Calculated properties

Q: What does DFT-PBEsol give for Sr₄AgAu₃Bi₄ intermetallic (P4̄3m, No. 215)?
A: The calculated VBM–CBM gap is 0.00 eV.

Task: estimate the DFT-HSE06 result for LiGeBiTe₃ (P3m1, No. 156).
Answer: calculated VBM–CBM gap 1.31 eV

Q: What does DFT-r2SCAN give for the (110) surface of Ta8V (I4/mmm) (13.8 Å film)?
A: The calculated VBM–CBM gap is 0.00 eV.

Q: What does DFT-HSE06 give for wurtzite InN(101̄0) surface (film 6.1 angstroms in thickness)?
A: The calculated VBM–CBM gap is 1.34 eV.
Experiment gives bulk InN (P63mc) a band gap of 0.72 eV.